Simulation summary

* tetragonal SrMgTiO4 (space group P4/nbm, No. 125): r2SCAN meta-GGA E_form -3.00 eV/atom
* orthorhombic LiCoGeO4 (space group Imma, No. 74): r2SCAN+U E_form -1.84 eV/atom
* monoclinic MnTi2Cl6 (space group C2/m, No. 12): r2SCAN+U+rVV10 E_form -1.80 eV/atom
* RbSb (space group C2/m): r2SCAN+rVV10 E_form -0.45 eV/atom [experiment: RbSb (P212121): formation enthalpy -100 kJ/mol (298.15 K, National Bureau of Standards selected value)]
* hexagonal SrTe (space group P6_3/mmc, No. 194): DFT (PBE) E_form -1.72 eV/atom
* Li6LaSb3 (space group R-3m): r2SCAN+D4 E_form -0.91 eV/atom
* Zn2SiTe4 (space group I-4): HSEsol E_form -0.36 eV/atom
* Cs2Rb2Sn9 (space group Imm2): DFT (PBE) E_form -0.24 eV/atom
* Ti3SnV2S4 (space group P-6m2): DFT (PBE) E_form -1.03 eV/atom
* rhombohedral AlCrO2 (space group R-3m, No. 166): r2SCAN meta-GGA E_form -2.43 eV/atom
* MgMn2Cl6 (space group C2/m): r2SCAN+rVV10 E_form -1.85 eV/atom
* triclinic SbCl5·H2O (space group P1, No. 1): optB86b-vdW E_form -0.82 eV/atom